## SrCu₃O₄ (space group Cmmm), -1.5% uniaxial strain along [010]
PBEsol+U results
N(E) within ~0.2 eV of E_F: 0.237 states/eV per atom
spin polarization near E_F: -41.94 %
max. atomic spin moment m_s: 0.545 μB

## NbRu4Zn2Ge (space group P4/mmm)
r2SCAN-L results
N(E) within ~0.2 eV of E_F: 0.789 states/eV per atom

## Y4TeSe3F4 (space group Cm)
DFT-PBEsol results
B_0: 69 GPa

## SrCa₂LaNi (space group P4/mmm)
DFT-r2SCAN results
lowest ω_opt(Γ) (< 0 if imaginary): 55.27 cm^-1

## Te2As2S (space group R-3m)
PET-OMat-S+D3(BJ) (machine-learned potential) results
E_form: -0.1 eV/atom

## HgIn₄As₄Se (space group R3m)
PET-MAD-S 1.6 (machine-learned potential) results
E_form: -0.4 eV/atom

## ZnAl3 (space group Cmmm)
DFT-PBEsol results
average volume per atom: 16 Å³ per atom

## Sb₂PS₂ (space group C2/m)
r2SCAN+D3(BJ) results
mean P–neighbor distance (3 nearest neighbors): 2.466 Å

## Sc₃MoRu₄ (space group P4/mmm)
DFT-PBEsol results
average volume per atom: 15 Å³ per atom

## Ca₂GeSi (space group Amm2)
SCAN results
E_form: -0.6 eV/atom

## Hf₂Pb (space group Cmcm), on the lattice of Ti2Pb
DFT-HSE06 results
remark: doubtful: it relaxed to a cell whose proportions differ from the given one's by over 8%
calculated bandgap: 0.0 eV

## TiClI₃ (space group P6₃mc), at 6 GPa
HSE06+D3 results
(V − V_0)/V_0: -31.69 %

## InRhPdZn (space group F-43m), on the lattice of CdRhPdZn
DFT-r2SCAN results
N(E) within ~0.2 eV of E_F: 0.462 states/eV per atom
avg. Fermi velocity v_F: 5.631 10⁵ m/s

## ZrTiZn (space group I4mm), on the lattice of ZrTiAg
DFT (LDA) results
N(E) within ~0.2 eV of E_F: 1.331 states/eV per atom
avg. Fermi velocity v_F: 2.351 10⁵ m/s

## Ti₄GaC₂As (space group P6̄m2)
SOGGA results
average volume per atom: 13 Å³ per atom

## Al₃Si (space group Pm3̄m)
r2SCAN+D3(BJ) results
average volume per atom: 15 Å³ per atom

## Ba₂LaTaSe₆ (space group R3̄)
DFT-r2SCAN results
remark: doubtful
average electronic part of the relative permittivity: 8.750
isotropically averaged refractive index n(λ → ∞): 2.958

## Al₄BNP₄ (space group R3m)
r2SCAN+SOC results
E_form: -0.5 eV/atom

## CaNiSi2 (space group R3m)
DFT-PBEsol results
room-temperature resistivity: 24 micro-ohm cm

## CrAl₂Ga₂ (space group Fmmm)
SevenNet-0 (machine-learned potential) results
E_form: -0.1 eV/atom

## Zn3V2O8 (space group P-1), at 15 GPa
DFT-HSE06 results
calculated direct gap E_g,dir: 3.981 eV
experiment: Zn3V2O8 (Cmce) at ambient pressure: band gap 2.96 eV (powder, UV-vis absorption edge with integrating sphere)

## Ni₃Sn (space group P6₃/mmc)
HSEsol results
N(E) within ~0.2 eV of E_F: 0.325 states/eV per atom

## W₄S₃Se₅ (space group P3m1)
r2SCAN+D3(BJ) results
remark: without LO-TO splitting
top zone-centre optical mode: 422 cm^-1

## Fr₂Rb₂Ag₄TeSe₃ (space group Cm)
DFT-r2SCAN results
harmonic average of the effective mass of holes over crystal directions: 0.191 m0
Γ-point frequency of the computational cell's topmost phonon branch: 169.2 cm^-1
mixing energy relative to FrRbAg₂Te₂ and FrRbAg₂Se₂ in the P3̄m1 structure: 6.509 meV per atom